Calculated properties

| compound | symmetry | case | functional | result | experimental value |
|---|---|---|---|---|---|
| fcc titanium | - | - | DFT (PBEsol) | theoretical density 4.789 g/cc; mean NN distance 2.863 Å; cell length a 4.049 Å; d_min(Ti–any atom) 2.863 Å | Ti (fcc, Fm-3m): a = 4.116 Å (film, nanostructure, nanocrystalline, ECR plasma sputtered on NaCl, X-ray and electron diffraction); Ti (hex, P63/mmc): density 4.51 g/cm³ |
| Ag1 Al2 Cu1 | Fm-3m | at the lattice parameters of RhCuAl2 | PET-OMAD-S (machine-learned potential) | c11 172.4 GPa; c12 190.5 GPa; c44 64.96 GPa | - |
| chalcopyrite lithium gallium diselenide | - | - | PET-OMAD-S (machine-learned potential) | modulus of rigidity (Hill average) 16.44 GPa; Hill Young's modulus EH 43.01 GPa; c11 52.06 GPa; c12 24.48 GPa; c13 33.15 GPa; c33 52.29 GPa | - |
| ilmenite-type lithium metaniobate | - | - | DFT (PBEsol) | cell length a 5.193 Å; unit cell dimension c 14.16 Å; theoretical density 4.456 g/cc; mean NN distance 1.936 Å; average distance between Li and its 6 nearest neighbours 2.185 Å | a = 5.212, c = 14.356 Å (powder, Powder X-ray Rietveld refinement); LiNbO3 (R3c): density 4.64 g/cm³ (298 K) |
| Al2 Ga1 P3 | I-4m2 | +0.8% uniaxial strain parallel to [001] | DFT-LDA | direction-averaged hole mass mh (harmonic mean) 0.307 mₑ; E_strained − E_unstrained 0.358 meV/atom; uniaxial stress (tension positive) 0.723 GPa | - |
| silver gallium disulfide (AgGaS2) | I-42d | at the lattice parameters of AgInS2 | HSE06@PBE | calculated lowest direct bandgap 1.714 eV | unstrained AgGaS2 (chalcopyrite, I-42d): band gap 2.68 eV |
| gold (Au) | Fm-3m | - | EAM (force field) | V/N 17.0 A^3/atom | volume 16.96 Å³/atom (diffraction) |
| Ca3CdHg2 | P-3m1 | - | DFT (PBEsol) | N(E) within ~0.4 eV of EF 0.614 states/eV per atom; enthalpy of mixing ΔH_mix from the Pm-3m end members CaHg and CaCd -0.509 meV/atom; modulus of rigidity (Hill average) 23.18 GPa; Hill Young's modulus EH 58.34 GPa; maximum zone-centre phonon frequency ω_max of the modelled cell 173.4 cm-1; Poisson's ratio (Voigt–Reuss–Hill average) 0.259 | - |